monoclinic CuPd2Sn2 [C2/m, monoclinic] / r²SCAN / near-Fermi-level density of states (DOS, window half-width ≈ 0.4 eV): 0.275 states/eV per atom / maximum phonon frequency at Γ (simulation cell): 185.4 1/cm
MgZnZr6O2 [Fm-3m] / vdW-DF-cx / near-Fermi-level density of states (DOS, window half-width ≈ 0.4 eV): 0.930 states/eV per atom / maximum phonon frequency at Γ (simulation cell): 510.6 1/cm
trigonal P2VW [P-3m1, trigonal] / LDA / near-Fermi-level density of states (DOS, window half-width ≈ 0.4 eV): 0.449 states/eV per atom
orthorhombic As3SY4 [Cmmm, orthorhombic] / r2SCAN+rVV10 / near-Fermi-level density of states (DOS, window half-width ≈ 0.4 eV): 0.213 states/eV per atom
tetragonal Co4Ga6NiPt [I4/mmm, tetragonal] / HSE06 / near-Fermi-level density of states (DOS, window half-width ≈ 0.4 eV): 0.214 states/eV per atom / maximum phonon frequency at Γ (simulation cell): 291.2 1/cm
Cu2VTe4 [P-42m] / HSE06+D3(BJ) / near-Fermi-level density of states (DOS, window half-width ≈ 0.4 eV): 0.480 states/eV per atom
orthorhombic B4Ta3 [Immm, orthorhombic] / GAM / near-Fermi-level density of states (DOS, window half-width ≈ 0.4 eV): 0.253 states/eV per atom
HfSn2Se6 [R-3] / rVV10 / near-Fermi-level density of states (DOS, window half-width ≈ 0.4 eV): 0.374 states/eV per atom
BaSrBi10 [C2/m], +6.75% shear strain between [010] and [100] / HISS (remark: doubtful: it relaxed to a cell whose proportions differ from the given one's by over 8%) / near-Fermi-level density of states (DOS, window half-width ≈ 0.4 eV): 0.343 states/eV per atom / energy relative to the unstrained structure: 6.095 meV atom⁻¹ / τ_shear: 0.835 GPa
cubic Ga4Mn [Im-3m, cubic], (001)-plane biaxial strain: -1% / HISS / near-Fermi-level density of states (DOS, window half-width ≈ 0.4 eV): 0.253 states/eV per atom / maximum atom-resolved spin moment: 3.305 μB / energy relative to the unstrained structure: 1.160 meV atom⁻¹ / mean biaxial stress (tension positive): -1.201 GPa [lab value: unstrained Ga4Mn (cubic PtHg4 type, Im-3m): ordered moment = 0.8 μB (for Mn, 1.5 K, neutron powder diffraction)]
orthorhombic Cr4Pd [Fmmm, orthorhombic] / HSEsol / near-Fermi-level density of states (DOS, window half-width ≈ 0.4 eV): 0.645 states/eV per atom
tetragonal AsBi3Ga4 [I-42m, tetragonal] / LDA / near-Fermi-level density of states (DOS, window half-width ≈ 0.4 eV): 0.101 states/eV per atom
orthorhombic AlGa2Y6Zn3 [Immm, orthorhombic], +2.4% axial strain in the [001] direction / HSE06 / near-Fermi-level density of states (DOS, window half-width ≈ 0.4 eV): 0.479 states/eV per atom / energy relative to the unstrained structure: 4.665 meV atom⁻¹ / longitudinal stress in uniaxial tension (+) or compression (−): 2.693 GPa
hexagonal C3Si2W [P6_3mc, hexagonal] / HSE12+SOC / near-Fermi-level density of states (DOS, window half-width ≈ 0.4 eV): 0.190 states/eV per atom
monoclinic AgCrSe4 [P2/m, monoclinic] / GGA-PBEsol / near-Fermi-level density of states (DOS, window half-width ≈ 0.4 eV): 0.367 states/eV per atom / G_VRH: 25.18 GPa / modulus of elasticity (Hill average): 63.26 GPa / maximum phonon frequency at Γ (simulation cell): 285.8 1/cm / maximum atom-resolved spin moment: 2.539 μB / ν_VRH: 0.256
HfZrTa2Se8 [C2/m] / optB88-vdW / near-Fermi-level density of states (DOS, window half-width ≈ 0.4 eV): 0.381 states/eV per atom